When MgCdO2 (space group Pna21) is calculated with r²SCAN, the CBM effective mass is 0.30 mₑ. We ran r2SCAN+D4, averaged at 300 K on LiCuTeBr6 (space group R3, rhombohedral) and found that its mean hole effective mass m_h* is 4.94 mₑ. We ran DD-r2SCANH with spin-orbit coupling on CuIn2Se3I (space group P1) and found that its smallest vertical gap relative to the band gap E_g, both from DD-r2SCANH is 0.00 eV. When BiI2Br (space group C2/m, monoclinic) is calculated with r2SCAN+rVV10, the ΔE_f is -0.58 eV atom⁻¹. We ran r²SCAN on LiAg2Al5 (space group R-3m, rhombohedral) and found that its ΔE_f is -0.04 eV atom⁻¹. When NaBa2Au3 (space group Cmmm, orthorhombic) is calculated with r²SCAN, the ΔE_f is -0.61 eV atom⁻¹. When Li2MnWO6 (space group R3, rhombohedral) is calculated with r²SCAN (remark: the magnetic order is undecided), the magnetic moment is 0.30 Bohr magnetons per atom. We ran r²SCAN on Ag2Te (space group Pnma) and found that its magnetic moment is 0.00 Bohr magnetons per atom. We ran r2SCAN+rVV10 on La4Ge4Br (space group I-4m2, tetragonal) and found that its cell volume per atom is 27.9 Å3/atom. We ran r2SCAN+rVV10 on rubidium trichlorostannate (space group P21/m, monoclinic) and found that its theoretical density is 3.28 g/cm³, its energy above the lowest-energy combination of other phases is 12 meV atom⁻¹ and its cohesive energy (E_coh) is 3.33 eV atom⁻¹. We ran r2SCAN+rVV10 on ordered K0.5Na0.5AlTe2 (space group P4/mcc, tetragonal) and found that its ΔE_f is -0.88 eV atom⁻¹. We ran optB86b-vdW on SrPtP (space group P-6m2, hexagonal) and found that its theoretical density is 7.95 g/cm³, its energy above the lowest-energy combination of other phases is 14 meV atom⁻¹ and its N(E_F) is 0.44 per eV per atom. When La2C2I (space group C2/c) is calculated with r²SCAN, the current spin polarisation (positive for majority spin) is 0.0 %, the minimum directional plasma frequency is 0.51 eV, the largest principal plasma frequency is 4.16 eV, the ρλ product is 38.2 10⁻¹⁶ Ω m², the best-axis resistivity scaling figure of merit ρ_0 × λ is 16.9 10⁻¹⁶ Ω m² and the ρλ figure of merit along the least favorable axis is 454.2 10⁻¹⁶ Ω m². When CuBe2GaS4 (space group I-4, tetragonal) (temperature: 300, bands: hse06, carriers: holes, doping: 19) is calculated with phonons at Γ and the response to a field (r2SCAN), the DC dielectric constant specified in the AMSET settings is 8.4 and the effective phonon energy for polar optical scattering is 50 meV. We ran r²SCAN on Y2Co3Si5 (space group C2/c, monoclinic) (remark: the magnetic order is undecided) and found that its largest atomic magnetic moment is 0.64 μB, its magnetic polarization J is 0.00 T, its absolute value of the spin polarization at E_F is 0.0 % and its lowest energy among non-FM spin configurations, referenced to FM is -3 meV per magnetic atom. We ran r2SCAN+rVV10 on KNaLi12S7 (space group P4/nmm, tetragonal) and found that its theoretical density is 1.79 g/cm³, its energy above the lowest-energy combination of other phases is 5 meV atom⁻¹ and its cohesive energy (E_coh) is 3.53 eV atom⁻¹. We ran r2SCAN+rVV10, averaged at 300 K on Ba3SbI3 (space group Pm-3m, cubic) and found that its mean hole effective mass m_h* is 0.42 mₑ. When lithium aluminum tetrabromide (space group I-4, tetragonal) (gap: HSE06) is calculated with the Bethe-Salpeter equation (on r2SCAN's bands, from HSE06's gap), the first bright exciton energy (based on the HSE06 gap) is 4.47 eV. We ran r2SCAN+rVV10 on LuSe3 (space group P4/nmm, tetragonal) and found that its spectral bandwidth of optical hyperbolicity is 2.52 eV, its C* (CIE L*C*h) is 18, its CIE L* is 85, its a* (CIE 1976 L*a*b*) is -6, its b* (yellowness/blueness) is 16 and its minimum ħω_p over polarizations is 0.27 eV. We ran r2SCAN+rVV10 on CsGaSbBr7 (space group P21/m, monoclinic) and found that its magnetic moment is 0.00 Bohr magnetons per atom. When Si2CN2H2 (space group Cmc21, orthorhombic) is calculated with r2SCAN+D4, the cell volume per atom is 9.1 Å3/atom. We ran r2SCAN, harmonic on Ta3NTe3 (space group P63/m, hexagonal) (element: Te) and found that its RMS displacement of Te along one axis at 298 K (r2SCAN) is 0.072 Å. We ran PBEsol, at 300 K with vibrations on KLaO2 (space group Fd-3m, cubic) and found that its vibrationally corrected PBEsol equilibrium volume at 300 K is 18.28 Å3/atom. When KLaO2 (R-3m) is measured, the volume is 18.49 Å³/atom (diffraction). When BiSbSe2S (space group P3m1) is calculated with r2SCAN+D4, the calculated minimum direct band gap is 0.88 eV. We ran PBE+D3 on dibismuth tritelluride (space group R-3m, rhombohedral) and found that its ΔE_f is -0.23 eV atom⁻¹. In experiments on Bi2Te3 (R-3m), the formation enthalpy is -79.1 kJ/mol, or -0.164 eV per atom (at 298 K, by electromotive force measurements). When YScIn2Sn4 (space group I4/mmm, tetragonal) is calculated with r2SCAN+rVV10, the magnetic moment is 0.00 Bohr magnetons per atom. When K2Ba (space group P63/mmc, hexagonal) is calculated with r²SCAN, the theoretical density is 1.66 g/cm³, the cohesive energy (E_coh) is 1.14 eV atom⁻¹ and the N(E_F) is 0.933 per eV per atom. When Ca2IrSiI (space group R3m) (wavelength: 633, thickness: 10) is calculated with r²SCAN, the b* (yellowness/blueness) is 13, the C* (CIE L*C*h) is 24, the flat-surface solar absorptance is 56 %, the visible light transmission (VLT) at 10 nm film thickness is 67 %, the spectral bandwidth of optical hyperbolicity is 0.86 eV and the difference in %R between polarizations (λ = 633 nm) is 38 points. We ran HSE on Ba2ZnF6 (space group I4/mmm, tetragonal) and found that its calculated minimum direct band gap is 8.16 eV. We ran r²SCAN on RbBiO2 (space group R-3m, rhombohedral) and found that its ΔE_f is -1.31 eV atom⁻¹. We ran r2SCAN+rVV10 on RbPbSnH (space group P3m1, trigonal) and found that its magnetic moment is 0.00 Bohr magnetons per atom. We ran r²SCAN on Sr2NiH6 (space group I4/mmm, tetragonal) and found that its ΔE_f is -0.53 eV atom⁻¹.